Q: What does r2SCAN give for CrMnSe2 [#164] (under 2.5 GPa) (remark: not the ground state)?
A: The average DOS within approximately ±0.2 eV of the Fermi level is 0.526 states/eV per atom, the spin polarization P close to the Fermi level is 27.29 % and the maximum local spin moment is 4.044 μ_B.

Q: What does PBE give for epsilon-FeSi (-3% axial strain in the [001] direction)?
A: The frequency of the lowest Γ-point optical mode (negative values denote imaginary frequencies) is 205.3 1/cm.

Q: What does PBE give for Ge2BC2 [#139]?
A: The formation enthalpy is 0.90 eV atom⁻¹.

Q: What does PBE give for Hf2ZrTiS8 [#111] (under 7.5 GPa) (remark: doubtful)?
A: The electron effective mass m* is 0.56 m_e.

Q: What does PET-MAD-S 1.6 (machine-learned potential) give for CsCl-type AuZn (biaxially strained by -2% in the (001) plane)?
A: The frequency of the lowest Γ-point optical mode (negative values denote imaginary frequencies) is 128.6 1/cm.

Q: What does r2SCAN give for calcite-type ScBO3 [#167]?
A: The theoretical density is 3.439 g/cm3, the mean nearest-neighbour distance is 1.528 angstrom, the lattice constant a is 4.763 angstrom, the c-axis lattice parameter is 15.30 angstrom and the Sc-site bond length averaged over the 6 nearest neighbours is 2.127 angstrom.
Experiment gives it a density of 3.45 g/cm³ (calcite type) and a = 4.759, c = 15.321 Å.

Task: estimate the PET-MAD-S 1.6 (machine-learned potential) result for In5PNSb3 [#160].
Answer: incompressibility 51 GPa

Task: estimate the PBEsol result for a sheet of HfZrSeS3O2 (+2% biaxial strain in its plane).
Answer: electron effective mass m* 0.80 m_e

Q: What does r2SCAN give for LiNbO3-type LiTaO3 (remark: without LO-TO splitting)?
A: The ω_max(Γ) is 917 1/cm.

Task: estimate the PBE result for TaSi3C2Ge2 [#156].
Answer: average volume per atom 15.1 A^3/atom

Task: estimate the LDA result for HfSi3C4 [#115] (remark: doubtful: it includes the strain energy of another functional's geometry).
Answer: formation enthalpy -0.12 eV atom⁻¹

Q: What does LDA give for TiPtSi4 [#38]?
A: The average DOS within approximately ±0.2 eV of the Fermi level is 0.519 states/eV per atom.